crystal & space group & system & theory & remark & result & lab value \\
\hline
tetragonal zinc(II) fluoride & - & - & DFT-PBE & - & mass per unit volume 4.673 g/cm3; mean nearest-neighbour (NN) spacing 2.067 Å; lattice parameter a 4.803 Å; cell parameter along the c axis 3.185 Å; mean Zn-site bond distance (CN = 6) 2.072 Å & density = 4.95 g/cm³ (rutile, 296 K, X-ray density), a = 4.704, c = 3.134 Å (293 K, diffraction) \\
tetragonal ordered Al$_{0.5}$Ga$_{0.5}$P & P$\bar{4}$m2 & uniaxial [110] strain of -1.5% & PET-OMAD-S (machine-learned potential) & - & lowest zone-center optical phonon frequency (negative if imaginary) 108.5 1/cm & - \\
rhombohedral ordered PbSe$_{0.5}$Te$_{0.5}$ & R$\bar{3}$m & - & hybrid DFT (HSE06) & - & theoretical minimum direct energy gap 0.817 eV & PbSe0.5Te0.5 (alloy, Fm-3m): band gap = 0.3 eV (300 K, optical gap) \\
orthorhombic GaAlNP & Pmm2 & -1% (010) biaxial strain & DFT-PBE & doubtful & electronic density of states near the Fermi level (within about 0.2 eV) 0.042 states/eV per atom & - \\
orthorhombic ordered MoS$_{1.5}$Te$_{0.5}$ & Imm2 & uniaxial [100] strain of -1.6% & PBE+D3(BJ) & - & strain energy per atom 3.152 meV per atom; uniaxial tensile stress (negative in compression) -3.209 GPa & - \\
orthorhombic RuCoIrPtSi$_{8}$ & Pmm2 & -2.4% (001) biaxial strain & DFT (r2SCAN) & - & theoretical bandgap energy 0.00 eV & - \\
tetragonal Tl$_{2}$SbBi & P4/mmm & - & DFT (LDA) & - & electronic density of states near the Fermi level (within about 0.2 eV) 0.467 states/eV per atom; Voigt–Reuss–Hill shear modulus 15.16 GPa; VRH-averaged elastic modulus E 41.21 GPa; Hill-averaged Poisson ratio 0.359 & - \\
monoclinic Li$_{2}$FeSe$_{3}$ & C2/m & - & PBE+U & - & magnetic moment per atom 0.67 μ_B/atom & - \\
GeSi2 & Imm2 & +1.6% biaxial strain in the (001) plane, other dimensions held & GFN1-xTB (tight binding) & - & theoretical minimum direct energy gap 0.725 eV & - \\
orthorhombic SrCaTi$_{2}$O$_{6}$ & Cmcm & -2.25% (010) biaxial strain & DFT-PBE & - & theoretical minimum direct energy gap 2.296 eV & - \\
monoclinic CSi$_{2}$O$_{6}$ & C2 & - & MACE-MPA-0 (machine-learned potential) & - & Voigt–Reuss–Hill shear modulus 68.37 GPa; VRH-averaged elastic modulus E 163.5 GPa; Hill-averaged Poisson ratio 0.196; aggregate compressional wave velocity V$_{P}$ 8.000 km/s; transverse sound velocity v$_{t}$ of the polycrystalline aggregate 4.920 km/s; θ$_{D}$ from elastic constants 733.0 K & - \\
rhombohedral ordered InP$_{0.875}$As$_{0.125}$ & R3 & - & GFN1-xTB (tight binding) & - & V/N 23.8 A^3/atom & - \\
tetragonal HfTiZr$_{2}$O$_{8}$ & P$\bar{4}$2m & uniaxial [001] strain of +3% & DFT-PBE & - & V/N 11.2 A^3/atom & - \\
ReO3-type tungstia & - & - & DFT (r2SCAN) & - & θ$_{D}$ from elastic constants 610.4 K & WO3 (phase not stated): Debye temperature = 380 K (1 to 55 K, calorimetric, heat capacity) \\
orthorhombic Mn$_{3}$FePd$_{3}$Ni & Imm2 & +3% strain along [100], no Poisson relaxation & DFT-PBEsol & not the ground state & magnetic moment per atom 2.04 μ_B/atom & - \\
orthorhombic Ba$_{2}$SnTiO$_{6}$ & Amm2 & uniaxial [001] strain of +0.5% & rev-vdW-DF2 & - & theoretical bandgap energy 2.15 eV & - \\
AuBe5-type ZrNi$_{5}$ & - & +1.2% (111) biaxial strain & DFT (LDA) & - & electronic density of states near the Fermi level (within about 0.2 eV) 1.212 states/eV per atom; near-E$_{F}$ spin polarization -28.22 %; largest on-site spin moment 0.293 Bohr magnetons & - \\
orthorhombic TmDy$_{2}$Mn$_{2}$Si$_{3}$ & Cmcm & - & DFT-PBE & - & lattice parameter a 4.138 Å; cell parameter along the b axis 10.70 Å; cell parameter along the c axis 13.70 Å & - \\
β-tetraphosphorus pentasulfide & - & - & r²SCAN+D3(BJ) & doubtful & m$_{e}$* 0.88 mₑ & - \\
molybdenum(IV) telluride & - & free-standing 2D crystal, uniaxially strained in-plane by +1.6%, normal to a shortest lattice vector, remaining dimensions unchanged & HSE06@PBE & - & theoretical bandgap energy 1.67 eV & - \\
orthorhombic RhCoCuNi & Pmm2 & 50% unlike-species pairs, Pmm2 ordering & SevenNet-0 (machine-learned potential) & - & V/N 12.1 A^3/atom & - \\
rhombohedral Sn$_{3}$S$_{2}$Se$_{4}$ & R3 & 1 GPa & RPBE+D3(BJ) & - & theoretical minimum direct energy gap 0.875 eV & - \\
tetragonal Ca$_{2}$TiSnO$_{6}$ & P4/mmm & - & DFT-PBE & doubtful & m$_{e}$* 0.67 mₑ & - \\
trigonal Rb$_{4}$Au$_{6}$S$_{5}$ & P31m & - & PW91 & - & V/N 32.0 A^3/atom & Rb4Au6S5 (P-62c): volume = 28.63 Å³/atom (diffraction) \\
rhombohedral Pb$_{6}$ZnS$_{7}$ & R$\bar{3}$m & - & DFT-PBEsol & - & V/N 24.1 A^3/atom & - \\
orthorhombic AuSn$_{8}$Sb & C222 & -0.8% (001) biaxial strain & SCAN & - & theoretical bandgap energy 0.00 eV & - \\
CeRu2Si2 & I4/mmm & (001) plane strained biaxially by -1.5%, remaining dimensions unchanged & DFT (r2SCAN) & without LO-TO splitting & top zone-centre optical mode 411 1/cm & - \\
Sc2InAl3Cd3O12 & Cm & - & DFT (r2SCAN) & - & mass per unit volume 5.360 g/cm3; mean nearest-neighbour (NN) spacing 1.980 Å; lattice parameter a 5.723 Å; cell parameter along the b axis 9.915 Å; cell parameter along the c axis 9.101 Å; ∠(a, c) of the conventional cell 102.1 degrees & - \\
cubic Ni$_{2}$CuSn & F$\bar{4}$3m & 4.5 GPa & r²SCAN+rVV10 & - & electronic density of states near the Fermi level (within about 0.2 eV) 0.509 states/eV per atom; mean magnitude of the group velocity on the Fermi surface 6.668 10⁵ m/s & - \\
cubic diindium monoxide & Pn$\bar{3}$m & 2 GPa & revTPSS & - & electronic density of states near the Fermi level (within about 0.2 eV) 0.495 states/eV per atom & - \\
orthorhombic CaTi$_{2}$S$_{4}$ & Imma & - & DFT (r2SCAN) & - & electronic density of states near the Fermi level (within about 0.4 eV) 0.404 states/eV per atom; near-E$_{F}$ spin polarization 95.99 %; largest on-site spin moment 0.879 Bohr magnetons & - \\
CsCl-type NiMn & - & - & DFT (r2SCAN) & - & electronic density of states near the Fermi level (within about 0.2 eV) 0.496 states/eV per atom; mean magnitude of the group velocity on the Fermi surface 4.558 10⁵ m/s; near-E$_{F}$ spin polarization -36.86 %; Voigt–Reuss–Hill shear modulus 59.38 GPa; VRH-averaged elastic modulus E 157.5 GPa; c$_{11}$ 185.6 GPa & - \\